## Al3NPAs in P3m1, -1.6% biaxial strain in the (0001) plane
DFT-LDA results
mean atomic volume: 16.8 A^3/atom

## h-BN in P63/mmc, +2.4% biaxial strain in the (0001) plane
DFT-LDA results
remark: doubtful
directionally averaged hole effective mass (harmonic mean): 0.927 mₑ

## Pb2ZrHfO6 in P4mm, +1% biaxial strain in the (001) plane, other dimensions held
DFT (PBE) results
directionally averaged hole effective mass (harmonic mean): 0.678 mₑ
ΔE vs. the undeformed cell: 2.501 meV atom⁻¹
avg. in-plane stress (+ = tension): 3.034 GPa

## Bi$_2$Te$_2$Se, 2D slab, +0.75% in-plane biaxial strain
DFT-LDA results
electron affinity χ: 4.87 eV

## FePdNi$_2$ in P4/mmm
PET-OMat-S (machine-learned potential) results
mean atomic volume: 12.3 A^3/atom

## CuPt-ordered GaAlAs$_2$ in R3m
DFT (PBE) results
lattice parameter along the a axis: 4.061 Å
lattice parameter c: 19.88 Å
density ρ: 4.325 g cm⁻³
mean nearest-neighbor separation: 2.484 Å

## Pb$_2$BiNbO$_6$ in I4/m
r2SCAN meta-GGA results
directionally averaged hole effective mass (harmonic mean): 0.434 mₑ

## CuGe$_2$Sn$_3$O$_6$ in P4mm
DFT-LDA results
largest local spin magnetic moment μ$_{spin}$: 0.000 μ_B

## SrTiO$_3$ in P4mm
DFT (PBEsol) results
remark: doubtful
mean atomic volume: 11.8 A^3/atom
experimental value: SrTiO3 (Pm-3m): volume 11.91 Å³/atom (diffraction)

## Ag3VO4 in C2/c, -0.75% biaxial strain in the (001) plane
HSE06 hybrid DFT results
calculated min. direct gap: 2.470 eV

## LiAsZr$_2$O$_6$ in P4/mmm
DFT (PBE) results
wavenumber of the lowest-lying optical phonon at the Brillouin zone centre (negative if imaginary): -291.2 cm^-1

## V$_3$Co$_4$NiSi$_4$ in Pm, -1.6% (001) biaxial strain
DFT (PBE) results
largest V–ligand distance in the first coordination shell: 3.093 Å
ε$_⊥$ (normal to the (001) plane): 1.487 %

## Ge$_2$Si in I-4m2, -2% (110) biaxial strain
r2SCAN meta-GGA results
remark: without LO-TO splitting
top zone-centre optical mode: 417 cm^-1

## CdZnS$_2$ in R3m
DFT (PBEsol) results
directionally averaged hole effective mass (harmonic mean): 0.331 mₑ

## L10 IrV in P4/mmm
TPSS results
electronic density of states near the Fermi level (within about 0.4 eV): 1.026 states/eV per atom

## YSc2InN4 in P4mm
mBJ results
conduction-band effective mass: 0.42 mₑ